compound & symmetry & method & result & lab value \\
\hline
GdMg2 & Fd-3m & r2SCAN & largest magnetic moment from the spin density integrated over an atomic sphere 7.65 μ_B & - \\
AgZnF6 & R-3 & r2SCAN & largest magnetic moment from the spin density integrated over an atomic sphere 0.40 μ_B & - \\
Ir5Co4 & Immm & r2SCAN & largest magnetic moment from the spin density integrated over an atomic sphere 1.91 μ_B; energy by which the best altermagnetic configuration is favored over the best non-altermagnetic one -69 meV per magnetic atom & - \\
CeRu4Sn6 & I-42m & r2SCAN & largest magnetic moment from the spin density integrated over an atomic sphere 0.73 μ_B & - \\
Ti5NbMn4 & P4/mmm & r2SCAN & largest magnetic moment from the spin density integrated over an atomic sphere 2.20 μ_B & - \\
Sn3MnTi5 & P6_3/mcm & r2SCAN & largest magnetic moment from the spin density integrated over an atomic sphere 2.02 μ_B; energy by which the best altermagnetic configuration is favored over the best non-altermagnetic one -211 meV per magnetic atom & - \\
Pt8Pd2Mn & C2/m & r2SCAN & largest magnetic moment from the spin density integrated over an atomic sphere 4.04 μ_B & - \\
IrY2SrO6 & P2_1/c & r2SCAN & largest magnetic moment from the spin density integrated over an atomic sphere 0.48 μ_B; energy by which the best altermagnetic configuration is favored over the best non-altermagnetic one -7.1 meV per magnetic atom & - \\
ZnCoTi6 & I4/mmm & r2SCAN & largest magnetic moment from the spin density integrated over an atomic sphere 1.55 μ_B & - \\
MnIr4CuGa2 & P4/mmm & r2SCAN & largest magnetic moment from the spin density integrated over an atomic sphere 3.60 μ_B & - \\
ReLa2LiO6 & P2_1/c & r2SCAN & largest magnetic moment from the spin density integrated over an atomic sphere 0.85 μ_B; energy by which the best altermagnetic configuration is favored over the best non-altermagnetic one -10 meV per magnetic atom & - \\
LiCu(SO4)F & C2/c & r²SCAN+U & largest magnetic moment from the spin density integrated over an atomic sphere 0.76 μ_B; energy by which the best altermagnetic configuration is favored over the best non-altermagnetic one -5.4 meV per magnetic atom & - \\
MnCeRbSe3 & Cmcm & r²SCAN+rVV10 & largest magnetic moment from the spin density integrated over an atomic sphere 4.15 μ_B; energy by which the best altermagnetic configuration is favored over the best non-altermagnetic one -55 meV per magnetic atom & - \\
UPbNa2Se4 & P2/m & r²SCAN+rVV10 & largest magnetic moment from the spin density integrated over an atomic sphere 2.01 μ_B & - \\
CuFeNb6 & I4/mmm & r2SCAN & largest magnetic moment from the spin density integrated over an atomic sphere 2.39 μ_B & - \\
PdMgF4 & Cmmm & r2SCAN & largest magnetic moment from the spin density integrated over an atomic sphere 1.44 μ_B & - \\
GdCsTe2 & R-3m & r²SCAN+rVV10 & largest magnetic moment from the spin density integrated over an atomic sphere 7.03 μ_B & - \\
PtSr2N2 & I4/mmm & r2SCAN & largest magnetic moment from the spin density integrated over an atomic sphere 0.52 μ_B & - \\
VMnCa2O6 & P2_1/m & r²SCAN+U & largest magnetic moment from the spin density integrated over an atomic sphere 3.23 μ_B; energy by which the best altermagnetic configuration is favored over the best non-altermagnetic one -7.0 meV per magnetic atom & - \\
thiospinel Sc2FeS4 & - & r2SCAN & largest magnetic moment from the spin density integrated over an atomic sphere 3.34 μ_B & - \\
Fe2Zr3Si3 & Cmcm & r2SCAN & largest magnetic moment from the spin density integrated over an atomic sphere 2.06 μ_B; energy by which the best altermagnetic configuration is favored over the best non-altermagnetic one -30 meV per magnetic atom & - \\
CrZr6Te2 & P-62m & r2SCAN & largest magnetic moment from the spin density integrated over an atomic sphere 2.65 μ_B & - \\
MnRbBr2Cl & R-3m & r²SCAN+U+rVV10 & largest magnetic moment from the spin density integrated over an atomic sphere 4.53 μ_B & - \\
Fe2CaB6 & Immm & r2SCAN & largest magnetic moment from the spin density integrated over an atomic sphere 1.44 μ_B & - \\
RuLuCa2O6 & P2_1/c & r2SCAN & largest magnetic moment from the spin density integrated over an atomic sphere 1.59 μ_B; splitting between spin-up and spin-down bands averaged over the top 1 eV of filled states 0.028 eV; mean spin-splitting energy over the first 1 eV of the unoccupied bands 0.016 eV; energy by which the best altermagnetic configuration is favored over the best non-altermagnetic one -1.0 meV per magnetic atom & - \\
Ag2FeF5 & Immm & r²SCAN+U & largest magnetic moment from the spin density integrated over an atomic sphere 4.06 μ_B & - \\
CoFeBaAs2 & I-4m2 & r2SCAN & largest magnetic moment from the spin density integrated over an atomic sphere 2.88 μ_B & - \\
In3CoSr2 & P6_3/mmc & r2SCAN & largest magnetic moment from the spin density integrated over an atomic sphere 1.97 μ_B; energy by which the best altermagnetic configuration is favored over the best non-altermagnetic one -9.0 meV per magnetic atom & - \\
Au2Pd9Fe & P4/mmm & r2SCAN & largest magnetic moment from the spin density integrated over an atomic sphere 3.59 μ_B & - \\
SnPdCoTi & F-43m & r2SCAN & largest magnetic moment from the spin density integrated over an atomic sphere 1.64 μ_B & - \\
V2LaCaO6 & Pm & r²SCAN+U & largest magnetic moment from the spin density integrated over an atomic sphere 1.36 μ_B; splitting between spin-up and spin-down bands averaged over the top 1 eV of filled states 0.003 eV; mean spin-splitting energy over the first 1 eV of the unoccupied bands 0.003 eV; energy by which the best altermagnetic configuration is favored over the best non-altermagnetic one 14 meV per magnetic atom & - \\
cesium tetrachlorocobaltate(II) (Cs2CoCl4) & Pnma & r²SCAN+U+rVV10 & largest magnetic moment from the spin density integrated over an atomic sphere 2.56 μ_B; energy by which the best altermagnetic configuration is favored over the best non-altermagnetic one -0.6 meV per magnetic atom & ordered moment = 1.7 μB (for Co, give or take 0.4, at 0.08 K, by neutron diffraction, on a single crystal) \\